Task: estimate the DFT-LDA result for Tl2TiF6 in P-3m1.
Answer: V/N 14.6 Å³/atom

Task: estimate the rev-vdW-DF2 result for a MoW2Nb(0 1 0) slab in Imm2, orthorhombic (6.8 Å thick film).
Answer: calculated VBM–CBM gap 0.00 eV

Q: What does DFT (PBE) give for V(Cd)[0] in ZnCdO2 in Cm, monoclinic (biaxial ε∥ = +3%, (10-10) plane in the ordered lattice's basis, cell size 36 atoms)?
A: The average nearest-neighbor outward relaxation at the defect site is 0.153 Å and the maximum atomic displacement in the host lattice is 0.262 Å.

Q: What does DFT (r2SCAN) give for Pt3PdGe2Si2 in Pm?
A: The unit-cell parameter a is 5.695 Å, the unit-cell parameter b is 3.629 Å, the lattice constant c is 6.090 Å and the β (conventional cell) is 90.28 deg.

Task: estimate the DFT (r2SCAN) result for V(Al)[0] (site 1 of 4) in Al6ZnSiN8 in Pm, monoclinic (32-atom cell, chemical potentials of the pure elements) (remark: doubtful: it includes the strain energy of another functional's geometry).
Answer: defect formation energy 9.15 eV

Task: estimate the DFT (r2SCAN) result for an AlB2-type lutetium diboride(11-20) slab (8.0 Å thick film).
Answer: work function 3.44 eV

Q: What does DFT (PBEsol) give for β-trisilicon tetranitride in P63/m, hexagonal?
A: The V/N is 10.6 Å³/atom.
As measured, it has a volume of 10.39 Å³/atom (150 K, diffraction).

Task: estimate the DFT (PBEsol) result for Na3AgTa2Sb2O12 in R3.
Answer: direction-averaged hole mass mh (harmonic mean) 2.198 m₀